Computed values

We ran PET-MAD-S 1.6+D3(BJ) (machine-learned potential) on cubic BaF2 in No. 225 and found that its volume per atom is 19.6 Å³ per atom. Experimentally, BaF2 (Fm-3m) has a volume of 19.86 Å³/atom (diffraction).
When CoFe2Rh in No. 63 is calculated with MACE-MPA-0 (machine-learned potential), the volume per atom is 12.7 Å³ per atom.
When MgLi in R-3m is calculated with MACE-MPA-0 (machine-learned potential), the volume per atom is 20.3 Å³ per atom.
When YAlO3 in R-3c is calculated with PET-OMat-S (machine-learned potential), the volume per atom is 10.4 Å³ per atom. When YAlO3 (P63/mmc) is measured, the volume is 12.34 Å³/atom (diffraction).